At the PBEsol level, VGeAs in I4mm shows an E_f of -0.27 eV atom⁻¹.
At the r2SCANh level, FrCsAg2Te2 in #164 shows a calculated direct gap Eg,dir of 1.402 eV.
At the HSE06 level, ordered Rb0.5K2.5P in #156 (+0.75% biaxial strain in the (0001) plane) (remark: without LO-TO splitting) shows a maximum zone-center phonon frequency (no LO-TO splitting) of 174 1/cm.
At the PBEsol level, Ta2ZrSi2C5 in #156 (on the lattice of Ta2TiSi2C5) shows a D(E) averaged from about 0.2 eV below to about 0.2 eV above EF of 0.371 states/eV per atom.
Experiment gives unstrained Fe3Ge (Pm-3m) an ordered moment of 2.2 μB (for Fe, by magnetisation measurements). According to BEEF-vdW, L12 Fe3Ge (-3% uniaxial strain along [111], other dimensions held) has a D(E) averaged from about 0.2 eV below to about 0.2 eV above EF of 0.762 states/eV per atom, a mean magnitude of the group velocity on the Fermi surface of 2.546 10⁵ m/s, a spin polarisation in the vicinity of the Fermi level of -50.99 %, a maximum spin magnetic moment on a single atom of 2.188 Bohr magnetons and a σ_uniaxial (tensile > 0) of -10.19 GPa.
According to PET-OMAD-S (machine-learned potential), Be2SeTe in I-42d has an elastic tensor component C44 of 54.88 GPa, an isotropic Poisson ratio (VRH) of 0.236, a longitudinal sound speed in the polycrystalline material of 5.104 km s⁻¹, a speed of sound (shear waves, polycrystal) of 3.000 km s⁻¹ and a Debye temperature from elastic constants of 368.6 K.
According to PET-MAD-S 1.6 (machine-learned potential), Cu2HgPbS2Te2 in Fmm2 has an E_f of -0.21 eV atom⁻¹.
At the BEEF-vdW level, Ca6Cu2AuBi3 in #71 shows an E_f of -0.61 eV atom⁻¹.
According to MACE-MPA-0 (machine-learned potential), HfTi2GeO8 in #10 has an E_f of -2.94 eV atom⁻¹.
At the EAM (force field) level, Cu3PdNi4 in #166 shows a bulk elastic modulus of 137 GPa.
At the rVV10 level, ScBrI2 in #12 (at 1.5 GPa) shows a calculated direct gap Eg,dir of 1.108 eV.
According to PBEsol, NaGeSb in #186 has an E_f of -0.18 eV atom⁻¹.
At the r2SCAN0 level, Sc3InN4 in I4/mmm (+2% uniaxial strain along [001]) shows a calculated band-gap energy of 2.54 eV.
According to PET-OMat-S (machine-learned potential), Hf2CrIn in P4/mmm (+1.6% uniaxial strain along [100]) has a frequency of the lowest Γ-point optical mode (negative values denote imaginary frequencies) of 76.98 1/cm.
At the PBEsol level, ZnInCd3 in #8 shows a crystal density of 7.769 g/cc, a nearest-neighbor distance averaged over all atoms of 2.756 Å, an a-axis lattice constant of 5.786 Å, a b-axis length of 5.781 Å, a c-axis lattice parameter of 7.194 Å and a β (conventional cell) of 113.2 degrees.
At the HSE06 level, LaYRu2Co2B4 in #21 shows a calculated band-gap energy of 0.00 eV.